Calculated properties

Q: What does r2SCAN give for rhombohedral ULi6O6 (R-3m)?
A: The a-axis length is 8.368 Å, the c-axis length is 7.353 Å, the mass density is 4.197 g/cm^3, the average nearest-neighbour interatomic distance is 1.950 Å, the minimum first-shell coordination distance d_min of U is 2.093 Å and the d_max from U to its first coordination shell is 2.093 Å.
Experiment gives it a = 8.338, c = 7.352 Å (diffraction).

Task: estimate the PBEsol+D3(BJ)+SOC result for NiAs-type SnAu (uniaxial strain ε = -0.75% along [0001]).
Answer: near-Fermi-level density of states (DOS, window half-width ≈ 0.2 eV) 0.344 states/eV per atom and average electron speed at the Fermi level 10.77 10⁵ m/s

Task: estimate the PBEsol+DMFT result for tetragonal ZnFe2RuC (P4/mmm) (+3.6% axial strain along [001] at fixed cross-section).
Answer: max. long-lived d moment (PM state) 1.456 Bohr magnetons, largest equal-time local magnetic moment of any d shell 2.120 Bohr magnetons and quasiparticle mass enhancement 3.973

Q: What does HSE06 give for tetragonal AlFe7 (I4/mmm) (+2.4% (001) biaxial strain)?
A: The near-Fermi-level density of states (DOS, window half-width ≈ 0.2 eV) is 0.441 states/eV per atom, the spin polarization near EF is -45.93 % and the highest spin moment of any atom is 2.894 Bohr magnetons.

Q: What does v2-sregTM give for rhombohedral InGa2AgSc4 (R-3m) (under 12 GPa pressure)?
A: The near-Fermi-level density of states (DOS, window half-width ≈ 0.2 eV) is 0.798 states/eV per atom.

Q: What does HSE06 give for triclinic GaAl5P5As (P1)?
A: The formation energy from the elements is -0.68 eV per atom.

Task: estimate the MACE-MPA-0 (machine-learned potential) result for tetragonal In5TlCu2P4S4 (I-42m).
Answer: formation energy from the elements -0.28 eV per atom

Q: What does r2SCAN give for trigonal Al4Cu2AgIr (P3m1) (uniaxial strain ε = -1.6% along [0001])?
A: The a-axis length is 4.210 Å, the c-axis length is 7.718 Å, the mass density is 7.502 g/cm^3, the average nearest-neighbour interatomic distance is 2.507 Å, the minimum first-shell coordination distance d_min of Cu is 2.513 Å and the d_max from Cu to its first coordination shell is 3.185 Å.

Task: estimate the PBEsol result for tetragonal MgCaRb2Sb2 (P-4m2).
Answer: Hill-averaged shear modulus GH 11.99 GPa, aggregate Young's modulus Y (VRH) 30.25 GPa, second-order elastic constant C11 43.92 GPa, second-order elastic constant C12 9.28 GPa and second-order elastic constant C13 13.27 GPa

Task: estimate the rev-vdW-DF2 result for orthorhombic InSbSe3 (Cmc21).
Answer: computed band gap Eg 0.20 eV
When InSbSe3 (Pnma) is measured, the band gap is 0.92 eV (optical measurement).

Q: What does PBEsol give for tetragonal Nb3B2 (P4/mbm) (uniaxial strain ε = +1% along [110])?
A: The near-Fermi-level density of states (DOS, window half-width ≈ 0.2 eV) is 0.262 states/eV per atom, the elastic strain energy is 1.419 meV/atom and the uniaxial normal stress (compression negative) is 4.096 GPa.

Q: What does DD-r2SCANH give for monoclinic ScSbSe3 (P21/m) (+0.8% (001) biaxial strain)?
A: The computed minimum direct energy gap is 1.619 eV.